Ge2MgNi [Cmcm] by DFT (r2SCAN) => density of states within about 0.2 eV of the Fermi level 0.304 states/eV per atom
Ag2AuCa2Ni7 [Pm] by hybrid DFT (HSE06) => theoretical band gap 0.00 eV
La2Au6Tl [P-3m1] by r²SCAN+rVV10+SOC => formation energy -0.61 eV per atom
Ge11Sn [C222], -0.5% equibiaxial strain in (010) by DFT (r2SCAN) => longest distance from Ge to its first shell of neighbours 2.594 Å, strain normal to the (010) plane 0.333 %
Co3Fe4 [I4/mmm] by GAM (remark: doubtful: it includes the strain energy of another functional's geometry) => formation energy -0.08 eV per atom
CuBi2S3F [P21/m], -1% uniaxial strain along [010] by PET-OMat-S+D3(BJ) (machine-learned potential) => energy relative to the unstrained cell 0.303 meV/atom, uniaxial stress, positive in tension -0.560 GPa
AgSr5 [P4/mmm], (100) biaxial strain, ε∥ = +2%, ε⊥ = 0 by DFT (r2SCAN) => density of states within about 0.2 eV of the Fermi level 1.136 states/eV per atom, mean in-plane stress, positive in tension 0.704 GPa
O8PbSb2Sn [C2/m] by MACE-MPA-0 (machine-learned potential) => shear modulus (Hill average) 43.63 GPa, Young's modulus (Hill average) 108.2 GPa, Poisson's ratio (Hill average) 0.240, longitudinal speed of sound in a polycrystal 4.394 km/s, transverse speed of sound in a polycrystal 2.570 km/s, elastic Debye temperature 347.1 K
Ti5Si3 [P63/mcm] by AM05 => volume 15.0 Å³ per atom; vs observed: volume 15.57 Å³/atom (diffraction)
C3OTi4 [Cmmm] by DFT (r2SCAN) => volume 10.0 Å³ per atom
ordered In0.125Ga0.875Te0.375Se0.625 [P3m1], +3% equibiaxial strain in (0001) by PET-OMat-S+D3(BJ) (machine-learned potential) => volume 28.1 Å³ per atom
CuFe2Ni3 [P4/mmm], +0.75% equibiaxial strain in (110) by PBEsol+DMFT => largest lasting moment of a d shell in the paramagnet 2.100 μB, largest instantaneous moment of a d shell 2.513 μB
Hf3O10Pb4 [I4/mmm] by DFT-PBEsol => formation energy -2.43 eV per atom
CsKPdSe2 [Imm2] by TASK => theoretical band gap 1.37 eV
C17H10N5O8S4 [P-1] by HSE12s => theoretical band gap 0.92 eV
Ag2Al [Pnma] by SG4 => volume 16.1 Å³ per atom
C9H4ClN3S2 [P2_1/c] by rVV10 (remark: without LO-TO splitting) => highest zone-center phonon 3148 cm⁻¹
InO7Ti2Y [Imma] by DFT (r2SCAN) => density 5.426 g/cm³, mean distance to the nearest neighbour 2.000 Å, lattice constant a 7.009 Å, lattice constant b 7.179 Å, lattice constant c 10.01 Å, mean distance from the Ti site to its 6 nearest neighbours 1.949 Å
La4Au3Ge [Pmm2] by DFT (r2SCAN) => elastic Debye temperature 157.9 K
Co3Pd [P-6m2] by DFT-PBEsol => magnetic moment 1.35 μB per atom
Al2CuPtTi2 [P-6m2], uniaxial strain ε = -2.4% along [1-100] by EAM (force field) => volume 15.8 Å³ per atom
epsilon-Co [P4_132] by DFT-PBEsol => magnetic moment 1.60 μB per atom; vs observed: Co (hcp, P63/mmc): saturation moment per atom 1.715 μB (0 K)
AuCuPd4Sn4 [Pm], uniaxial strain ε = +3.6% along [010] by DFT (r2SCAN) => volume 19.2 Å³ per atom
S3Se2TeTi3 [P3m1] by HSE06+D3(BJ) => density of states within about 0.2 eV of the Fermi level 0.197 states/eV per atom